DFT results

With PBEsol, we obtain for CsCl-type RuAl (pressurized to 3 GPa) a single-crystal elastic constant C44 of 144.1 GPa, a VRH Poisson's ratio of 0.278, a vL (polycrystal) of 6.957 km/s, a transverse elastic wave velocity in the polycrystal of 3.859 km/s and a ΘD (elastic) of 544.3 K. Measurements on RuAl (Pm-3m) at ambient pressure find a Poisson's ratio of 0.28 (polycrystal, experimental column of Table 8).

With PBEsol, we obtain for As1 Li3 in Fm3̄m, cubic a single-crystal elastic constant C44 of 59.76 GPa, a VRH Poisson's ratio of 0.168, a vL (polycrystal) of 5.528 km/s, a transverse elastic wave velocity in the polycrystal of 3.493 km/s and a ΘD (elastic) of 474.4 K.